Calculated properties

Al1 Ga5 N5 P1 (space group P3m1), +4.5% biaxial strain in the (0001) plane; PET-OMAD-S (machine-learned potential); volume: 13.3 Å³ per atom
Si1 Sn1 (space group Fm-3m), +1.5% biaxial strain in the (001) plane; PBE; volume: 23.2 Å³ per atom
WS3 (space group P-421m); rev-vdW-DF2; volume: 30.9 Å³ per atom
MoCoAl10 (space group R-3), +2.4% biaxial strain in the (0001) plane; LDA; volume: 14.8 Å³ per atom
Ge5SiC2 (space group R3m), +1% biaxial strain in the (0001) plane; GFN1-xTB (tight binding); volume: 18.4 Å³ per atom
FeCoF4 (space group Cmmm), -0.8% uniaxial strain along [010]; vdW-DF-C09; volume: 11.6 Å³ per atom
Ge1 Hf1 Rh1 (space group P-62m), +2% biaxial strain in the (0001) plane; r²SCAN; volume: 16.5 Å³ per atom
As1 Cd1 Mg2 P1 (space group Pmm2); PET-OMAD-S (machine-learned potential); volume: 20.3 Å³ per atom
Br1 Cl1 K2 (space group C2/m); r²SCAN; volume: 33.5 Å³ per atom
Al5 In1 Sb6 (space group C222), +1.2% uniaxial strain along [100]; PET-OMat-S (machine-learned potential); volume: 31.3 Å³ per atom
Ge2 N2 O1 (space group Cmc21), +1% biaxial strain in the (001) plane; PET-OMAD-S (machine-learned potential); volume: 14.1 Å³ per atom [observed: unstrained Ge2 N2 O1 (Cmc21): volume 13.68 Å³/atom (diffraction)]
C1 Ge1 Pb2 (space group P-4m2); optB88-vdW; volume: 26.7 Å³ per atom
Ag1 Au1 S1 (space group Fddd); PBEsol; volume: 20.1 Å³ per atom
In1 Li2 Ni1 (space group F-43m); MACE-MPA-0 (machine-learned potential); volume: 15.1 Å³ per atom
Re2SSe3 (space group P-3m1); r²SCAN+D3(BJ) (remark: doubtful: it relaxed to a cell whose proportions differ from the given one's by over 8%); volume: 19.8 Å³ per atom
Bi1 Ca2 Nb1 O6 (space group P4/mmm); MACE-MPA-0 (machine-learned potential); volume: 15.2 Å³ per atom
Ge2 Ir1 Ni1 (space group Pmn21), -0.5% biaxial strain in the (001) plane; PET-OMat-S (machine-learned potential); volume: 15.0 Å³ per atom
Al3 In1 Mg3 O12 Sc2 (space group Cm), +1.5% biaxial strain in the (001) plane; r²SCAN; volume: 11.1 Å³ per atom
O6 Pb1 Sn1 Ti2 (space group P4/mmm), at 4.5 GPa; PET-OMat-S (machine-learned potential); volume: 12.1 Å³ per atom
YSi2NbO8 (space group I-4), -0.75% biaxial strain in the (100) plane; SevenNet-0+D3(BJ) (machine-learned potential); volume: 10.0 Å³ per atom
Fe2Co3Ni3 (space group Pmmm); PBEsol; volume: 10.6 Å³ per atom
TaNb3C4 (space group Pmm2), +3.6% biaxial strain in the (100) plane; PBEsol; volume: 11.8 Å³ per atom
Be12Ta (space group I4/mmm); PBEsol; volume: 8.6 Å³ per atom
Al2Cu (space group I4/mcm), at 9 GPa; PBEsol; volume: 13.5 Å³ per atom [observed: Al2Cu (I4/mcm) at ambient pressure: volume 14.96 Å³/atom (diffraction)]